DFT results

Hf2O8TiZr (#3), -2% biaxial strain in the (001) plane by PET-MAD-S 1.6 (machine-learned potential) => mean atomic volume 13.3 A^3/atom
NbO6PbSr2 (#123) by SevenNet-0 (machine-learned potential) (remark: without LO-TO splitting) => top zone-centre optical mode 663 1/cm
CaO6SrTi2 (#25) by rigid-ion Morse (force field) (remark: doubtful) => mean atomic volume 11.7 A^3/atom
AlB2-type B2Y (#191), -2% biaxial strain in the (0001) plane by DFT (PBE) => mean atomic volume 11.7 A^3/atom; vs expt.: unstrained B2Y (P6/mmm): volume = 12.12 Å³/atom (diffraction)
Au5PdSn2 (#25) by PW91 => mean density of states in a window of roughly ±0.2 eV centred on E_F 0.288 states/eV per atom
MoNBr (Cmmm), at 6 GPa by DFT (PBE) => mean density of states in a window of roughly ±0.2 eV centred on E_F 0.722 states/eV per atom
H2O3Si2 (#148), +2.4% uniaxial strain along [0001] by r2SCAN+D3(BJ) (remark: doubtful) => harmonic mean of the directional hole effective masses 6.307 m_0
BiCl8Ta (#3) by DFT (r2SCAN) => harmonic mean of the directional hole effective masses 1.813 m_0
AgPdSn (I4/mmm) by PET-OMat-S (machine-learned potential) => C44 27.22 GPa, ν (Hill average) 0.362, longitudinal acoustic velocity (polycrystalline average) 3.666 km/s, transverse sound velocity v_t of the polycrystalline aggregate 1.706 km/s, Debye temperature Θ_D from the average sound velocity 213.4 K
AsIn2P (#156), P3m1 order with 38% unlike pairs by GFN1-xTB (tight binding) => configurational energy relative to the ordered P3m1 structure containing 25% unlike pairs -2.560 meV per atom
C6Si5Sn (#156) by DFT (r2SCAN) => m_e* 0.42 m_0
HfGeO4 (P-421m), +1.2% biaxial strain in the (001) plane by revTPSS => m_e* 0.37 m_0
CoRu3Si8 (Cmmm) by DFT (PBEsol) => mean density of states in a window of roughly ±0.4 eV centred on E_F 0.441 states/eV per atom
BaH9Re (#194) by HSE06@PBE => calculated bandgap energy 4.96 eV
CoAgAl (P3m1) by EAM (force field) => mean atomic volume 14.9 A^3/atom
BrMg2P (#156) by SCAN => heat of formation -1.15 eV per atom
Al2LuO6Sc (#51) by DFT (PBE) => mean atomic volume 9.9 A^3/atom
As2Ga3Sb (#44), -2% biaxial strain in the (100) plane by MACE-MPA-0+D3(BJ) (machine-learned potential) => strain energy per atom 7.778 meV per atom, average in-plane stress (σ_xx + σ_yy)/2 (tensile > 0) -2.584 GPa
β-N4Si3, +0.75% biaxial strain in the (11-20) plane by PBE0@PBE => calculated bandgap energy 6.34 eV; vs expt.: unstrained N4Si3 (amorphous): band gap = 5.0 eV (stoichiometric)
AlCo2Cu2In (#187) by PET-OMat-S (machine-learned potential) => arithmetic mean of the Voigt and Reuss shear moduli 37.46 GPa, Hill-averaged Young's modulus 102.2 GPa, C11 192.3 GPa, C12 130.5 GPa, C13 58.68 GPa, C33 244.8 GPa
HfO4Zr (#88), +0.5% uniaxial strain along [001] by optB88-vdW => m_e* 0.86 m_0
Al3As4Ga5P4 (#8) by hybrid DFT (HSE06) => calculated direct band gap 2.338 eV
Ag2AuIn (#156) by DFT (PBE) => heat of formation 0.00 eV per atom
RbTlBi2O4 (C2), -1% uniaxial strain along [100] by HSE06@PBE => calculated direct band gap 3.259 eV
In8SSe3Te4, sheet, +3% biaxial strain in its plane by DFT (PBE) (remark: doubtful) => valence band maximum below the vacuum level 5.39 eV
CHf2N3Ti2 (#25) by rSCAN => calculated bandgap energy 0.00 eV
PbHf3Se8 (Cmmm) by DFT (PBEsol) => density ρ 7.107 g/cc, mean NN distance 2.618 angstrom, lattice parameter along the a axis 8.988 angstrom, lattice constant b 9.090 angstrom, length of lattice vector c 7.860 angstrom, average of the 6 shortest interatomic distances from the Hf site 2.629 angstrom
Ni7AuIn4 (P2/m), +1.5% shear strain between [100] and [010] by DFT (r2SCAN) => mean NN distance 2.568 angstrom, shortest bond length from In to its first coordination sphere 2.514 angstrom, distance from indium to the furthest atom in its first coordination sphere 3.337 angstrom
GeO8Si3 (#71), +1.5% biaxial strain in the (001) plane by RPBE+D3 => mean atomic volume 8.7 A^3/atom
HfPtTe6V (#156), -0.75% biaxial strain in the (0001) plane by PBE+D3(BJ) => lattice parameter along the a axis 3.873 angstrom, length of lattice vector c 17.86 angstrom, density ρ 8.516 g/cc, mean NN distance 2.751 angstrom, shortest bond length from Pt to its first coordination sphere 2.662 angstrom, distance from platinum to the furthest atom in its first coordination sphere 2.664 angstrom
AgCu5Sn6 (#164) by DFT (PBEsol) => calculated bandgap energy 0.00 eV
BiNbSe4, sheet, -0.75% uniaxial strain in its plane, at right angles to a shortest lattice vector by DFT (LDA) => lattice parameter along the a axis 3.684 angstrom, lattice constant b 6.804 angstrom, mean NN distance 2.609 angstrom, thickness between the outermost atoms 3.210 angstrom, shortest bond length from Bi to its first coordination sphere 2.827 angstrom, distance from bismuth to the furthest atom in its first coordination sphere 2.830 angstrom